DFT results

ordered Sn0.25Ge0.75Sb (P-3m1, trigonal) by DFT (PBE) → calculated energy band gap 0.00 eV
Sb2Se3 (Pnma), sheet, 2 layers by HSE06@PBE → calculated energy band gap 1.20 eV; vs experiment: bulk Sb2Se3 (Pnma): band gap = 1.2 eV (300 K)
AlBN2 (R3m, rhombohedral) by DFT (r2SCAN) → calculated energy band gap 3.78 eV
ordered AlAs0.5Sb0.5(11-20) slab (R3m, rhombohedral), 12.6 Å film by DFT (PBE) → calculated energy band gap 0.68 eV
GaIn5TeSe5, 2D form by PBE0@PBE → calculated energy band gap 2.83 eV
rocksalt KCl(001) slab, 15.6 Å film by hybrid DFT (HSE06) → calculated energy band gap 6.25 eV; vs experiment: bulk KCl (Fm-3m): band gap = 8.7 eV
ScInAl2N4 (Pm) by revPBE → calculated energy band gap 2.16 eV
Al2RhRu(110) slab (P4/mmm, tetragonal), 8.4 Å film by DFT (PBE) → calculated energy band gap 0.00 eV
MnV(110) slab (Pm-3m, cubic), 4.0 Å film by DFT-LDA (remark: doubtful) → calculated energy band gap 0.00 eV
Sn2Ge2Te3Se (Cm, monoclinic) by DFT (PBEsol) → calculated energy band gap 0.22 eV
Hf3SnS8 (P-3m1) by hybrid DFT (HSE06) → calculated energy band gap 0.63 eV
ordered Zr0.75Hf0.25Se2 (Pmm2, orthorhombic), 2D form, 1 layer by HSE06@PBE → calculated energy band gap 1.84 eV
Zr2HfSe6 (P-31m, trigonal) by rev-vdW-DF2 (remark: doubtful: the gap is so narrow that the bands may be crossed or inverted) → calculated energy band gap 0.06 eV
ordered W0.5Mo0.5O3 (Pmn2_1, orthorhombic) by vdW-DF2 → calculated energy band gap 1.15 eV
AuHO2 (Pmn2_1, orthorhombic), 2D form, 5 layers by r2SCAN+rVV10 → calculated energy band gap 1.20 eV
Hf2TiSiO8 (Imm2) by hybrid DFT (HSE06) → calculated energy band gap 3.92 eV
WZ AlAs(10-10) slab, 6.9 Å film by LAK → calculated energy band gap 2.14 eV; vs experiment: bulk AlAs (F-43m): band gap = 2.16 eV
Mg2AsBr (R-3m, rhombohedral) by PBE+D3 → calculated energy band gap 0.61 eV
akimotoite (MgSiO3) by DFT (r2SCAN) → calculated energy band gap 7.10 eV; vs experiment: MgSiO3 (enstatite, Pbca): band gap = 8.8 eV (300 K, normal-incidence specular reflectance)
β-Ge3N4 (P6_3/m, hexagonal) by mBJ → calculated energy band gap 3.38 eV
ScInN2 (Pmmn) by DFT (PBE) → calculated energy band gap 1.66 eV
Al4GaAs2P3 (P1, triclinic) by HSE06@PBE → calculated energy band gap 2.17 eV
ordered PbS0.8Se0.2(100) slab (Immm, orthorhombic), 8.6 Å film by DFT (r2SCAN) → calculated energy band gap 1.46 eV
SnZnN2(100) slab (Pca2_1, orthorhombic), 11.8 Å film by PBE+D3(BJ) (remark: doubtful: the gap is so narrow that the bands may be crossed or inverted) → calculated energy band gap 0.06 eV
Sc3Y2N5 (Immm, orthorhombic) by DFT (PBE) → calculated energy band gap 0.00 eV
CsBiF6, (11-20) film, about 8 Å thick, with H for the outermost F by HSE06@PBE → calculated energy band gap 5.52 eV
CdCl2-type NiI2, 2D form, 1 layer by DFT-LDA (remark: not the ground state) → calculated energy band gap 0.17 eV; vs experiment: NiI2 (R-3m): band gap = 2.3 eV (film, 1 layer, scanning tunnelling spectroscopy)
ordered PtSi0.25Ge0.75 (Pm, monoclinic) by r2SCAN+SOC → calculated energy band gap 0.00 eV
Re2N (P6_3/mmc, hexagonal) by revPBE → calculated energy band gap 0.00 eV
TaAgO3(11-20) slab (R-3c, rhombohedral), 5.5 Å film by PBE0@PBE → calculated energy band gap 4.53 eV
CdLi2SiGe2(11-20) slab (R3m, rhombohedral), 6.5 Å film by DFT (PBE) → calculated energy band gap 0.00 eV
GeHfO3, 2D form by DFT (PBEsol) → calculated energy band gap 2.86 eV